hexagonal ordered In0.5Ga0.5N in P63mc, at 4 GPa | rSCAN | mean electron effective mass 0.11 electron masses
rhombohedral PbSnS3 in R3m | r²SCAN+rVV10 | formation energy -0.5 eV per atom
W3Re in P2/m, +1% biaxial strain in the (001) plane | PET-MAD-S 1.6 (machine-learned potential) | energy relative to the unstrained cell 3.949 meV/atom | mean in-plane stress, positive in tension 4.036 GPa
cubic CsGeCl3 in Pm-3m | AM05 | volume 29 Å³ per atom
δ-AuSn, +2% uniaxial strain parallel to [11-20] | r2SCAN | volume 23 Å³ per atom [observed: unstrained AuSn (P63/mmc): volume 22.35 Å³/atom (diffraction)]
L12 MgAg3, +1% (001) biaxial strain | EAM (force field) | volume 18 Å³ per atom [observed: unstrained MgAg3 (Pm-3m): volume 17.34 Å³/atom (diffraction)]
trigonal Hf3TiAl2C2 in P-3m1, ordering with P-3m1 symmetry, 0% of pairs unlike | PBE (remark: doubtful: it includes the strain energy of another functional's geometry) | formation energy -0.7 eV per atom
HfWS3Se in P3m1, on the lattice of HfZrS3Se | rev-vdW-DF2 | computed band gap 0.0 eV